We ran DFT (r2SCAN) on Ge1 Sb2 Sn1 Te5 (Cm, No. 8) and found that its length of lattice vector a is 13.72 Å, its cell length b is 6.178 Å, its c is 9.706 Å, its ρ_calc is 6.023 g/cm^3, its nearest-neighbor distance averaged over all atoms is 2.879 Å and its β angle of the conventional unit cell is 134.0 °. In experiments on Ge1 Sb2 Sn1 Te5 (trigonal, P-3m1), the density is 6.46 g/cm³ (X-ray density).

We ran PW91 on a (0001)-oriented 4H-C surface (hydrogen-terminated film, 8.3 Å thick) and found that its ionization potential is 3.62 eV.

When the neutral Li_i defect in 2H ε-GaSe ((0001) biaxial strain ε = -0.75%, 32-atom cell, Se-rich limit) is calculated with PBE+D3(BJ) (remark: doubtful), the energy of formation is -0.40 eV.

When the Al_Ge defect in a sheet of Cr1 Ge1 Te3 (substitution level 1/6) is calculated with DFT (PBEsol), the work function φ is 4.89 eV.

When WC-type VN is calculated with DFT (PBE), the ΔHf is -1.19 eV atom⁻¹. Measurements on VN (Fm-3m) find a formation enthalpy of -217.1 kJ/mol (combustion calorimetry).

When CuPt-ordered Ga2PAs is calculated with DFT (PBE), the ΔHf is -0.38 eV atom⁻¹.

When β-AlH3 is calculated with PBE+D3, the compression modulus is 34 GPa. Experiment gives AlH3 (R-3c) a bulk modulus of 45.3 GPa (powder, synchrotron X-ray diffraction in a diamond anvil cell to about 50 GPa).

When the (001) surface of rock-salt NbC (Fm-3m) (4.4 Å film) is calculated with DFT (PBEsol), the γ_surf is 1.83 J/m². In the lab, NbC (Fm-3m) shows a mean surface energy of 2.35 J/m².